Crystal	Symmetry	System	Theory	Remark	Result	expt.
Cu-Be compound Cu$_7$Be	P4/mmm, #123	-	DFT (r2SCAN)	-	shear modulus G 55 GPa; Young's modulus 147 GPa	-
CuNb3O8	C2/m	-	hybrid DFT (HSE06)	-	theoretical direct gap E$_g$^dir 1.76 eV; theoretical electronic band gap E$_g$ with SOC included 1.74 eV	CuNb3O8 (P21/c): smallest direct gap 1.45 eV (powder, optical absorption edge), band gap 1.3 eV (300 K)
Zn2GeTe4	I-42m	-	r2SCAN+rVV10	-	magnetic moment per atom 0.00 μ_B/atom	-
titanium indium oxide (Ti$_3$InO)	Pm-3m, #221	(111) facet	DFT (r2SCAN)	-	surface energy σ 1.42 J/m²	-
lanthanum arsenide (La$_3$As$_4$)	I-43d, #220	-	DFT (r2SCAN)	-	formation energy per atom -1.36 eV/atom	-
samarium rhodium germanide (Sm$_2$Rh$_3$Ge)	R-3m, #166	(01-12) facet	RPBE	-	energy of nitrogen adsorption with the revised Perdew–Burke–Ernzerhof (RPBE) functional -0.58 eV	-
LN-type ZnSnO$_3$	-	-	r2SCAN+rVV10	-	theoretical direct gap E$_g$^dir 1.99 eV	band gap 3.4 eV
strontium ruthenium antimonide (SrRu$_2$Sb$_2$)	I4/mmm, #139	-	r2SCAN+rVV10	-	formation energy per atom -0.50 eV/atom	-
tantalum nitride (Ta$_2$N$_3$)	P2$_1$/m, #11	no spin	DFT (r2SCAN)	-	ρ 13.43 g/cm^3; cohesion energy 7.29 eV/atom; electronic density of states at the Fermi level N(E$_F$) 0.319 per eV per atom	-
gahnite (ZnAl$_2$O$_4$)	-	-	DFT (r2SCAN)	-	energy of the self-trapped hole level above the valence band maximum 1.00 eV; self-trapped hole (STH) binding energy 0.23 eV	-
kappa-Zr$_9$Mo$_4$Fe	-	-	DFT (r2SCAN)	the magnetic order is undecided	magnetic moment per atom 0.08 μ_B/atom	-
zirconium rhodium phosphide (ZrRhP)	Pnma, #62	(013) facet	DFT (r2SCAN)	-	work function Φ 3.86 eV	-
Mg2CdTe3	Cc	(010) surface	band alignment in G0W0 (on r2SCAN's bands)	-	ionization energy (G0W0) 6.97 eV; G0W0 electron affinity 3.67 eV	-
SrV4O9	P4/n	-	r2SCAN+rVV10	-	shear modulus G 39 GPa; Young's modulus 95 GPa	-
yttrium cobalt germanide (YCoGe)	Pnma, #62	-	DFT (r2SCAN)	-	maximum atomic magnetic moment μ$_{max}$ 1.35 μ_B; magnetisation μ$_{0M}$ 0.00 T; magnitude of the spin polarisation of the Fermi-level density of states 0.00 %; energy by which FM order is favored over the best competing order -67 meV per magnetic atom	-
Heusler Pd2ZrAl	Fm-3m	(110) surface	DFT (r2SCAN)	-	work function Φ 3.89 eV	-
Ta-Mo-Fe compound Ta$_5$Mo$_4$Fe	R-3m, #166	-	DFT (r2SCAN)	-	shear modulus G 96 GPa; Young's modulus 254 GPa	-
CoIr4	R-3m	-	DFT (r2SCAN)	-	maximum atomic magnetic moment μ$_{max}$ 1.99 μ_B; magnetisation μ$_{0M}$ 0.37 T; magnitude of the spin polarisation of the Fermi-level density of states 18 %; energy by which FM order is favored over the best competing order 9 meV per magnetic atom	-
NbRuB	Cmcm	-	DFT (r2SCAN)	-	cell volume per atom 12.3 A^3/atom	-
magnesium indium sulfide (Mg$_2$In$_2$S$_5$)	P-3m1, #164	-	rev-vdW-DF2	-	cell volume per atom 22.5 A^3/atom	-
vysotskite (PdS)	P42/m	-	r2SCAN+rVV10	-	shear modulus G 35 GPa; Young's modulus 97 GPa	-
Zr2Sn	I4/mmm	-	DFT (r2SCAN)	-	shear modulus G 42 GPa; Young's modulus 112 GPa	-
Ba4Ni48B24S	Cm	no spin	DFT (r2SCAN)	-	cell volume per atom 10.5 A^3/atom	-
zirconium cobalt boride (Zr$_2$Co$_{21}$B$_6$)	Fm-3m, #225	(111) facet	BEEF-vdW, on RPBE's structures	-	adsorption energy ΔE_O calculated with the BEEF-vdW functional -0.76 eV	-